1. CrAg$_2$ (Cmcm): DFT-PBEsol (remark: not the ground state) magnetization M 1.4 μ_B/atom
2. D022 VPt$_3$ (I4/mmm), under biaxial strain of +2.4% in the (001) plane, other dimensions fixed: DFT-r2SCAN magnetization M 0.3 μ_B/atom; vs expt.: unstrained VPt3 (I4/mmm): saturation moment per atom 0.025 μB (4.2 K, high-field magnetization to 150 kOe)
3. Ba$_2$SrRuS$_6$ (I4/m): DFT-PBEsol magnetization M 0.1 μ_B/atom
4. ThCr2Si2-type SmCo2P2, under uniaxial strain of -1.6% in the [001] direction: BEEF-vdW magnetization M 1.4 μ_B/atom